Calculated properties

Task: estimate the HSE06 hybrid DFT result for Cs3BeI5 [I4/mcm].
Answer: calculated smallest valence-to-conduction band separation at the same k-point 4.97 eV and D_calc 4.01 g/cc

Q: What does HSE06 hybrid DFT give for PdPS [#14]?
A: The calculated smallest valence-to-conduction band separation at the same k-point is 1.71 eV.
Measurements on PdPS (Pbcn) find an optical gap of 1.38 eV (single crystal, 298 K, optical transmission).

Q: What does HSE06 hybrid DFT give for PbAl2I8 [#13]?
A: The calculated smallest valence-to-conduction band separation at the same k-point is 3.75 eV.

Task: estimate the HSE06 hybrid DFT result for P2S [#152].
Answer: calculated smallest valence-to-conduction band separation at the same k-point 1.96 eV

Q: What does HSE06 hybrid DFT give for Ge4Te3I2 [#164]?
A: The calculated smallest valence-to-conduction band separation at the same k-point is 0.87 eV.

Task: estimate the HSE06 hybrid DFT result for PbCN2 [#62].
Answer: calculated smallest valence-to-conduction band separation at the same k-point 2.87 eV

Q: What does HSE06 hybrid DFT give for MoO3 [#9]?
A: The calculated smallest valence-to-conduction band separation at the same k-point is 3.78 eV.
Experiment gives MoO3 (orthorhombic alpha-MoO3, Pnma) a smallest direct gap of 3.2 eV (nanostructure, diffuse reflectance spectroscopy).

Q: What does DFT (PBEsol) give for CaCO3 [#155]?
A: The calculated smallest valence-to-conduction band separation at the same k-point is 5.44 eV.

Task: estimate the HSE06 hybrid DFT result for cubic TiS2.
Answer: calculated smallest valence-to-conduction band separation at the same k-point 0.20 eV

Task: estimate the HSE06 hybrid DFT result for Sr(BH4)2 [#148].
Answer: calculated smallest valence-to-conduction band separation at the same k-point 7.44 eV

Task: estimate the HSE06 hybrid DFT result for InBF4 [#215].
Answer: calculated smallest valence-to-conduction band separation at the same k-point 5.40 eV

Q: What does HSE06 hybrid DFT give for HAsO2 [P21]?
A: The calculated smallest valence-to-conduction band separation at the same k-point is 5.36 eV.